Computed values

In experiments on CuAlO2 (R-3m), the volume is 10.04 Å³/atom (diffraction). GGA-PBEsol predicts that delafossite cuprous aluminate in R-3m has an average volume per atom of 9.9 Å³/atom.